| Crystal | Space group | System | Theory | Remark | ω_max(Γ) [cm^-1] | experiment |
|---|---|---|---|---|---|---|
| cubic Co2ScSn | Fm-3m | - | HSE06 hybrid DFT | doubtful; without LO-TO splitting | 259 | - |
| CdZn6O7 | R3m | - | r2SCAN meta-GGA | without LO-TO splitting | 588 | - |
| cubic AuLiScTl | F-43m | - | PET-OMat-S (machine-learned potential) | without LO-TO splitting | 314 | - |
| tetragonal ordered CdSe0.25Te0.75 | P4/mmm | - | r2SCAN meta-GGA | without LO-TO splitting | 141 | - |
| orthorhombic GaMn5 | Cmmm | - | MACE-MPA-0 (machine-learned potential) | doubtful: it relaxed to a cell whose proportions differ from the given one's by over 8%; without LO-TO splitting | 248 | - |
| TaRh | P4/mmm | on the lattice of VRh | HSE06 hybrid DFT | without LO-TO splitting | 287 | - |
| tetragonal AsYZr | P4/nmm | - | PET-MAD-S 1.6 (machine-learned potential) | without LO-TO splitting | 259 | - |
| BaMgCu2 | R-3m | - | GGA-PBEsol | without LO-TO splitting | 287 | - |
| wurtzite SZn | P6_3mc | -1.6% [11-20] uniaxial strain | GGA-PBEsol | without LO-TO splitting | 339 | unstrained SZn (F-43m): highest zone-centre phonon = 278 cm⁻¹ (at 16 K, by Raman scattering) |
| tetragonal ordered AlP0.8As0.2 | I-4 | at a pressure of 2 GPa | GGA-PBEsol | without LO-TO splitting | 444 | - |
| W2VMo | Fm-3m | - | r2SCAN meta-GGA | without LO-TO splitting | 294 | - |
| rhombohedral AlCZr2 | R3m | with the lattice vectors of Ti2AlC | SevenNet-0 (machine-learned potential) | without LO-TO splitting | 584 | - |
| tetragonal CMo2Si2Sr | P4/mmm | - | GGA-PBEsol | without LO-TO splitting | 572 | - |
| hexagonal NiSn | P6_3/mmc | - | HSE06 hybrid DFT | without LO-TO splitting | 263 | - |
| cubic ordered MgTe0.25Se0.75 | Pm-3m | - | PET-OMat-S (machine-learned potential) | without LO-TO splitting | 262 | - |
| Au2Al3 | P-3m1 | - | GGA-PBEsol | without LO-TO splitting | 273 | - |